Calculated properties

trigonal Pd$_{3}$Mg$_{2}$Sb (P-3m1) (+2.4% equibiaxial strain in (0001), other strain components zero) was studied in vdW-DF, where its calculated E$_{g}$ equals 0.00 eV. trigonal InLiRbCsH$_{6}$ (P3m1) was studied in TASK, where its calculated E$_{g}$ equals 3.44 eV. When unstrained MgSiO3 (R-3) is measured, the highest zone-centre phonon is 802 cm⁻¹ (powder, 293 K, Raman spectroscopy). MgSiO3 post-perovskite (Cmcm) (-1% uniaxial strain along [010]) was studied in r²SCAN+D4 (remark: without LO-TO splitting), where its highest Γ-point phonon frequency equals 835 cm-1. CsRbCu2BrCl3 (Cm) was studied in PBEsol, where its lowest ω$_{opt}$(Γ) (< 0 if imaginary) equals 28.58 cm-1, its direction-averaged optical dielectric constant equals 3.680 and its long-wavelength refractive index n$_{∞}$ averaged over polarisation directions equals 1.919. cubic AlIrTaLi (F-43m) was studied in r²SCAN, where its electron effective mass m* equals 0.34 m0. Within r²SCAN, orthorhombic vanadium(IV) selenide (Pbca) (cell parameters taken from HfSe$_{2}$) is found to have a lowest ω$_{opt}$(Γ) (< 0 if imaginary) of 41.19 cm-1. hexagonal AuAgNa$_{2}$Se$_{2}$ (P-6m2) was studied in HSE06, where its ΔE$_{f}$ equals -0.65 eV atom⁻¹. cubic Rh$_{7}$Ti (Fm-3m) (+3% equibiaxial strain in (001), other strain components zero) was studied in r²SCAN, where its lowest ω$_{opt}$(Γ) (< 0 if imaginary) equals 99.26 cm-1. Rb2ThPbSeS3 (Pm) was studied in r²SCAN+SOC, where its calculated lowest direct band-gap energy E$_{dir}$ equals 2.419 eV. Rb3KI4 (Cmmm) (-3% biaxial strain in the (001) plane) was studied in r²SCAN (remark: without LO-TO splitting), where its highest Γ-point phonon frequency equals 118 cm-1. cubic AlGaSc$_{2}$ (Fm-3m) was studied in MACE-MPA-0 (machine-learned potential), where its bulk modulus K equals 79 GPa. Within PBEsol, tetragonal Ag$_{2}$Lu (I4/mmm) is found to have a calculated E$_{g}$ of 0.00 eV.